When the strontium chromium fluoride SrCrF4 (space group I4/mcm) is calculated with HSE06, the theoretical widest gap near the Fermi level is 4.308 eV, the theoretical gap between filled and empty levels is 4.308 eV and the largest spin moment on one atom is 3.290 μB.
We ran MACE-MPA-0 (machine-learned potential) on Sc3Ti3Zn7 intermetallic (space group R3m) and found that its transverse speed of sound in a polycrystal is 2.572 km/s and its elastic Debye temperature is 334.0 K.
When NiSb7Te6 (space group C2/m) (near configuration) is calculated with HSE06, the theoretical gap between filled and empty levels is 0.000 eV.
When a (0001) slab of Zr2CuZn6 intermetallic (space group P-3m1) (11.0 Å thick film) is calculated with BEEF-vdW, the work function is 4.6 eV.
When Ti2ZnAl3 (space group P63/mmc) is calculated with r²SCAN, the density of states within about 0.4 eV of the Fermi level is 0.606 states/eV per atom.
When the (101) surface of SrNi4Sn2 (space group I4/mcm) (5.5 Å film) is calculated with HSE06, the work function is 3.6 eV.
We ran HSE06 on a substitutional Sn impurity at the Si site in beryllium hafnium silicide BeHfSi (space group P63/mmc) (on 1 of 24 sublattice sites) and found that its theoretical gap between filled and empty levels is 0.000 eV.
We ran PBEsol on a substitutional Te impurity at the In site in wurtzite InSb (space group P63mc) (5.56% Te doping) and found that its theoretical gap between filled and empty levels is 0.000 eV.
When a substitutional In impurity at the Au site (site 2 of 5) in Au12Ag3Al intermetallic (space group P4/mmm) (on 1 of 24 sublattice sites) is calculated with SevenNet-l3i5 (machine-learned potential), the substitution energy is 0.2 eV.
When Np3Se4 (space group I-43d) is calculated with PBEsol, the lattice constant a is 8.545 Å. When it is measured, a = 8.83 Å (Th3P4 type).
We ran r2SCAN+rVV10 on a 2D sheet of H6Na2O6Pt (space group P-3) (2L) and found that its theoretical band gap is 3.3 eV.
We ran HSE06 on Sn5Si4Ge (space group Cm) (remark: doubtful: it includes the strain energy of another functional's geometry) and found that its energy of mixing from SnGe and SnSi in the Cm structure is 7.033 meV/atom.
When SbSc3Se2 (space group C2/c) is calculated with vdW-DF3-opt1 (remark: doubtful: it includes the strain energy of another functional's geometry), the formation energy is -1.5 eV/atom.
We ran PBEsol on Fe substituting for Pd (site 1 of 2) in YPd4Au3 (space group Pmma) (1 in 16) and found that its lattice constant a is 9.209 Å, its lattice constant b is 5.910 Å, its lattice constant c is 4.876 Å, its mean distance from the doped site to its 12 nearest neighbours is 2.846 Å and its change in volume per atom is -0.156 %.
When a (100) slab of V4WRu intermetallic (space group Cmmm) (4.2 Å thick film) is calculated with r²SCAN, the mean distance to the nearest neighbour is 2.460 Å, the distance between the film's outermost nuclei is 2.162 Å and the shortest distance between two atoms is 2.427 Å.
We ran r2SCAN+D3(BJ)-ATM on a Br2CaClK(110) slab (space group Cmcm) (12.1 Å thick film) and found that its ionization potential is 6.8 eV.
We ran r²SCAN on a substitutional Hf impurity at the Sc site in yttrium scandium aluminum nitride YSc2Al3N6 (space group P-3m1) (on 1 of 8 sublattice sites) and found that its lattice constant a is 3.073 Å, its lattice constant c is 15.17 Å, its mean distance from the doped site to its 6 nearest neighbours is 2.187 Å and its change in volume per atom is -0.021 %.
When a substitutional Si impurity at the Ge site (next to 4 Ge and 4 Zr) in zirconium gold germanide ZrAuGe2 (space group P4/nmm) (on 1 of 16 sublattice sites) is calculated with PBEsol, the substitution energy is 0.0 eV.
When the (11-20) surface of KRuTeO6 (space group P312) (5.2 Å film) is calculated with PBEsol (remark: not the ground state), the surface energy is 0.4 J/m2.
We ran r2SCAN+rVV10 on Nb2FePtSn2 (space group Fdd2) and found that its theoretical widest gap near the Fermi level is 0.704 eV and its theoretical gap between filled and empty levels is 0.704 eV.
When Mo2Pd3 (space group I4/mmm) is calculated with MEAM (force field) (remark: doubtful: it relaxed to a cell whose proportions differ from the given one's by over 8%), the volume is 15 Å³/atom.
When a (010) slab of V2Ru2Ga intermetallic (space group Cmcm) (10.6 Å thick film) is calculated with HISS, the work function is 5.2 eV.
When a neutral Hf vacancy (site 2 of 2) in Hf4ZnC2Sb (space group P-6m2) (32-atom cell, from the pure elements) is calculated with PBEsol, the formation energy is 4.8 eV.
When a 2D sheet of Au2F8Sb (space group C2/m) (2L) is calculated with rev-vdW-DF2 (remark: doubtful), the cleavage energy is 0.2 J/m2.
We ran r²SCAN on Na substituting for Gd in hexagonal Gd2O3 (space group P-3m1) (25% Na) and found that its theoretical widest gap near the Fermi level is 3.613 eV and its theoretical gap between filled and empty levels is 0.000 eV. In experiments on undoped Gd2O3 (Ia-3), the band gap is 5.4 eV (at an unstated temperature).
When a (11-20) slab of cadmium zinc selenide CdZnSe2 (space group R3m) (10.3 Å thick film) is calculated with r²SCAN, the mean distance to the nearest neighbour is 2.495 Å, the distance between the film's outermost nuclei is 9.137 Å and the shortest distance between two atoms is 2.379 Å.
We ran r2SCAN+SOC on a (101) slab of BaScAu intermetallic (space group P4/nmm) (12.1 Å thick film) (remark: doubtful: it includes the strain energy of another functional's geometry) and found that its surface energy is 0.8 J/m2.
When a (100) slab of Nb8Ir intermetallic (space group I4/mmm) (14.5 Å thick film) is calculated with r²SCAN, the work function is 3.7 eV.
When a neutral Al vacancy in GaAlBN3 (space group Cc) (36-atom cell) is calculated with PBEsol+D3, the net spin moment of the cell is 2.958 μB and the largest spin moment on one atom is 0.264 μB.
We ran r²SCAN on a neutral Co monovacancy (site 2 of 8) in TaNbW2Co12 intermetallic (space group Pmm2) (32-atom supercell, elemental reference states) and found that its formation energy is 1.9 eV.
We ran PBEsol on a neutral Y-on-Bi antisite defect in YAuBi2 intermetallic (space group P4/mmm) (32-atom supercell, elemental reference states) and found that its formation energy is -1.4 eV.
When Rb2Si2Se5 (space group C2/c) is calculated with r²SCAN, the lattice constant a is 16.07 Å, the lattice constant b is 16.06 Å and the lattice constant c is 9.442 Å.